Compound; Symmetry; Case; Functional; Remark; Result; experiment
NbInP2Br2; P2/m; -; r²SCAN+rVV10; doubtful; density of states within about 0.2 eV of the Fermi level 0.438 states/eV per atom; -
FePbCO2; P4/mmm; -; vdW-DF-C09; -; "density of states within about 0.2 eV of the Fermi level 0.412 states/eV per atom; spin polarisation near the Fermi level -35.82 %; largest spin moment on one atom 1.903 μB"; -
bcc Tl; -; -; LDA; -; "density of states within about 0.2 eV of the Fermi level 0.427 states/eV per atom; mean Fermi velocity 13.40 10⁵ m/s; Drude plasma energy (mean over directions) 8.991 eV; resistivity times mean free path, ρλ (mean over directions) 8.847 10⁻¹⁶ Ω m²; energy relative to the hcp structure 1.60 meV/atom"; -
ordered W0.25Mo0.75N; P2/m; under biaxial strain of -1.2% in the (010) plane; PBEsol; -; "density of states within about 0.2 eV of the Fermi level 0.423 states/eV per atom; energy relative to the unstrained cell 7.036 meV/atom; mean in-plane stress, positive in tension -9.879 GPa"; -
Zr2HfN3; Immm; -; PBE; -; density of states within about 0.2 eV of the Fermi level 0.318 states/eV per atom; -
ordered Zr0.5Ti0.5AsBr; -; isolated sheet; PBEsol; doubtful; density of states within about 0.2 eV of the Fermi level 0.352 states/eV per atom; -
AlCoO3; Pm-3m; -; r2SCAN; -; "density of states within about 0.2 eV of the Fermi level 0.250 states/eV per atom; largest spin moment on one atom 0.014 μB"; -
beta-Sn; I41/amd; +3% biaxial strain in (001), no Poisson relaxation; PBE+SOC; -; "density of states within about 0.2 eV of the Fermi level 0.545 states/eV per atom; mean Fermi velocity 11.68 10⁵ m/s"; -
B3SbN2As2; P3m1; on the lattice of B3AlN2As2; AM05; -; density of states within about 0.2 eV of the Fermi level 0.213 states/eV per atom; -
PdPtW6; P4/mmm; -; RPBE; -; density of states within about 0.2 eV of the Fermi level 0.773 states/eV per atom; -
Li; Im-3m; -; PBEsol; -; "density of states within about 0.2 eV of the Fermi level 0.481 states/eV per atom; mean Fermi velocity 8.371 10⁵ m/s; shear modulus (Hill average) 4.33 GPa; Young's modulus (Hill average) 11.74 GPa; elastic constant C11 14.57 GPa; elastic constant C12 13.05 GPa"; shear modulus = 4.3 GPa (bcc), Young's modulus = 7.82 GPa (acoustic pulse-echo), C11 = 13.5 GPa (bcc, 298 K), C12 = 11.44 GPa (bcc, single crystal, 298 K)
BiHo; Fm-3m; -; rev-vdW-DF2+U; -; "density of states within about 0.2 eV of the Fermi level 1.519 states/eV per atom; mean Fermi velocity 1.453 10⁵ m/s; spin polarisation near the Fermi level -78.20 %; largest spin moment on one atom 3.719 μB"; ordered moment = 10.3 μB (tetragonally distorted rock-salt, antiferromagnetic, single crystal, for Ho, single-crystal neutron diffraction refinement)
V3As2Se3; P-62m; -; LDA; -; "density of states within about 0.2 eV of the Fermi level 0.797 states/eV per atom; spin polarisation near the Fermi level 42.60 %; largest spin moment on one atom 1.247 μB"; -
TaCd3; Pm-3m; +1% biaxial strain in the (001) plane, other dimensions held; PBE; -; "density of states within about 0.2 eV of the Fermi level 0.404 states/eV per atom; mean Fermi velocity 4.956 10⁵ m/s; energy relative to the unstrained cell 1.965 meV/atom; mean in-plane stress, positive in tension 2.064 GPa"; -
NbSi2CGe2; Imm2; -; PBEsol; -; density of states within about 0.2 eV of the Fermi level 0.377 states/eV per atom; -
Ni3PtSi4; Pm; -1.5% [010] uniaxial strain; r2SCAN; -; density of states within about 0.2 eV of the Fermi level 0.293 states/eV per atom; -
Nb2Zr2HfN5; R3m; lattice parameters set to HfTi2Nb2N5 values; PBEsol; -; density of states within about 0.2 eV of the Fermi level 0.317 states/eV per atom; -
A15 Cr3Ge; -; -; PW91; -; density of states within about 0.2 eV of the Fermi level 0.744 states/eV per atom; -
NbO2; P42/mnm; lattice parameters set to VO2 values; r2SCAN; -; density of states within about 0.2 eV of the Fermi level 0.474 states/eV per atom; -
CrLi3S4; P-43m; -; r2SCAN; -; "density of states within about 0.2 eV of the Fermi level 0.450 states/eV per atom; spin polarisation near the Fermi level 100 %; shear modulus (Hill average) 5.79 GPa; Young's modulus (Hill average) 15.07 GPa; elastic constant C11 31.91 GPa; elastic constant C12 3.04 GPa"; -
Zn2Na4CS2; P4/mmm; -; LDA; -; density of states within about 0.2 eV of the Fermi level 0.297 states/eV per atom; -
Hf2CSi; Pmmn; -; PBEsol; -; density of states within about 0.2 eV of the Fermi level 0.260 states/eV per atom; -
Ba2NbZrO6; P4/mmm; on the lattice of Pb2NbZrO6; PBE; -; density of states within about 0.2 eV of the Fermi level 0.223 states/eV per atom; -
BiGaNi2; Pmn21; under biaxial strain of -0.8% in the (001) plane; revPBE; -; density of states within about 0.2 eV of the Fermi level 0.600 states/eV per atom; -
NiSi; Pmmn; -; LDA; -; "density of states within about 0.2 eV of the Fermi level 0.272 states/eV per atom; mean Fermi velocity 5.793 10⁵ m/s"; -
Ti3WSi2Ge2; Pm; under biaxial strain of -1.2% in the (001) plane; PBEsol; doubtful: the average over energy may be far from the value at the Fermi level itself, and can even change the other way; density of states within about 0.2 eV of the Fermi level 0.492 states/eV per atom; -
WZrS4; P-6m2; under biaxial strain of -2% in the (0001) plane; LDA; doubtful: the average over energy may be far from the value at the Fermi level itself, and can even change the other way; density of states within about 0.2 eV of the Fermi level 0.178 states/eV per atom; -
rock-salt ScSb; -; -; LDA; -; "density of states within about 0.2 eV of the Fermi level 0.180 states/eV per atom; mean Fermi velocity 7.006 10⁵ m/s; shear modulus (Hill average) 40.69 GPa; Young's modulus (Hill average) 103.8 GPa; elastic constant C11 184.1 GPa; elastic constant C12 23.55 GPa"; -
PbSiGe2; R3m; -; optB88-vdW; -; density of states within about 0.2 eV of the Fermi level 0.145 states/eV per atom; -
CoFe3; Pmm2; -; PBE; -; "density of states within about 0.2 eV of the Fermi level 1.364 states/eV per atom; mean Fermi velocity 2.746 10⁵ m/s"; -
WNbS2Te2; P-6m2; -; LAK; -; density of states within about 0.2 eV of the Fermi level 0.784 states/eV per atom; -
NbN; Fm-3m; -; RPBE; -; "density of states within about 0.2 eV of the Fermi level 0.512 states/eV per atom; shear modulus (Hill average) 117.2 GPa; Young's modulus (Hill average) 310.5 GPa; elastic constant C11 607.7 GPa; elastic constant C12 138.5 GPa; elastic constant C44 70.71 GPa"; shear modulus = 165 GPa (Voigt average of elastic constants measured by neutron scattering), Young's modulus = 360 GPa (cubic, 298 K), C11 = 608 GPa (295 K, neutron scattering), C12 = 134 GPa (295 K, neutron scattering), C44 = 117 GPa (295 K, neutron scattering)